## Sn4Pt (Ccce, #68), (001) plane strained biaxially by -1.2%
r2SCAN meta-GGA results
N(E) within ~0.2 eV of EF: 0.294 states/eV per atom
E(ε) − E(0): 3.116 meV atom⁻¹
half-trace of the in-plane stress tensor (compression negative): -1.669 GPa

## HfWZr2Se8, nanosheet
DFT (PBE) results
electron work function: 5.04 eV

## W3MoS2Se6 (Pm)
HSE06 hybrid DFT results
calculated lowest direct bandgap: 1.540 eV

## MoTaHfC3 (P3m1, #156)
DFT (PBEsol) results
N(E) within ~0.2 eV of EF: 0.396 states/eV per atom

## VNaKF6 (F-43m, #216)
MACE-MPA-0 (machine-learned potential) results
K0: 27 GPa

## HgIr4Mn2Ge (R-3m, #166)
DFT (PBE) results
cell volume per atom: 15.0 Å³/atom

## La2Au3Sb (Pmm2), +1% biaxial strain in the (001) plane
DFT (PBEsol) results
calculated band gap: 0.00 eV

## zinc-blende ZnS, (001) biaxial strain, ε∥ = +2.4%, ε⊥ = 0
GLLB-SC results
electron effective mass m*: 0.20 m_e
experimental value: unstrained ZnS (cubic, F-43m): electron mass = 0.34 m_e

## PbZnSSe (R3m, #160)
PET-OMAD-S (machine-learned potential) results
lowest zone-center optical phonon frequency (negative if imaginary): 44.54 cm^-1

## HfSi3C2Ge2 (P3m1, #156)
SCAN results
remark: doubtful: it includes the strain energy of another functional's geometry
enthalpy of formation: 0.08 eV/atom

## 211 MAX phase AlZr2C
r2SCAN meta-GGA results
cell volume per atom: 17.4 Å³/atom

## GeSn4S2Te3 (I4mm)
r2SCAN meta-GGA results
cell volume per atom: 29.0 Å³/atom

## ordered Ga0.5Sc0.5N (R3m, #160), cell parameters taken from GaAlN2
DFT (PBEsol) results
⟨dNN⟩: 1.886 Å
average of the 4 shortest interatomic distances from the Sc site: 1.962 Å

## GaAl2BN4 (P3m1)
GW (G0W0@PBE) results
calculated band gap: 4.93 eV

## samarium sesquisulfide (Pnma, #62)
DFT-LDA results
magnetization M: 2.00 μB per atom

## AlSi2NbO8 (I-4m2, #119)
DFT (PBE) results
lowest zone-center optical phonon frequency (negative if imaginary): -77.75 cm^-1
average electronic part of the relative permittivity: 4.445
long-wavelength refractive index n∞ averaged over polarisation directions: 2.108
double refraction (ne − no): 0.082

## In2CuTe4 (I-4, #82), (100) plane strained biaxially by +2%
PBE+rVV10L results
calculated band gap: 0.00 eV

## Hf2In2O7 (C2/m, #12)
r2SCAN meta-GGA results
remark: doubtful: it includes the strain energy of another functional's geometry
enthalpy of formation: -2.81 eV/atom

## ordered In0.5Ga0.5Se (P4/mmm, #123)
r2SCAN+D3(BJ) results
enthalpy of formation: -0.47 eV/atom

## ZnCd2SSe2 (Cm, #8), (100) plane strained biaxially by -2%
r2SCAN meta-GGA results
cell volume per atom: 25.1 Å³/atom

## ordered Ba0.5Ca0.5F2 (R-3m, #166)
PBE+D3(BJ) results
enthalpy of formation: -4.05 eV/atom

## NdZnSbO (P4/nmm)
DFT-LDA results
lattice parameter a: 4.052 Å
lattice constant c: 9.327 Å
calculated density: 7.535 g/cm^3
⟨dNN⟩: 2.485 Å
shortest O–neighbor distance in the first coordination shell: 2.297 Å
maximum distance from O to its first-shell neighbors: 2.297 Å
experimental value: a = 4.159, c = 9.454 Å (ZrCuSiAs type, tetragonal, 300 K, X-ray diffraction)

## ordered Ge0.5Si0.5O2 (P21, #4), (001) plane strained biaxially by -0.75%
HSE06@PBE results
calculated band gap: 5.93 eV

## PbBaO2 (R-3m, #166)
PBE+D3(BJ) results
K0: 42 GPa